Computed values

CaH2 in Fm-3m, -1% biaxial strain in the (001) plane; GGA-PBEsol; mean atomic volume 12.7 A^3/atom [measured: unstrained CaH2 (Pnma): volume 12.25 Å³/atom (150 K, diffraction)]
indium gallium scandium nitride (InGa₂Sc₃N₆) in Amm2, No. 38; r²SCAN; mean atomic volume 12.9 A^3/atom
tetragonal Y₂Ge₂O₇; r²SCAN+D3(BJ)-ATM; lowest zone-centre optic mode frequency (negative when imaginary) 64.73 cm^-1; orientationally averaged electronic relative permittivity εr,∞ 3.489; long-wavelength index of refraction (isotropic average) 1.868; birefringence (ne − no) -0.013 [measured: refractive index 1.84]
Pd-Ni-Au-In compound PdNi₃Au₃In₃ in P3m1, No. 156; GGA-PBEsol; computed electronic band gap 0.00 eV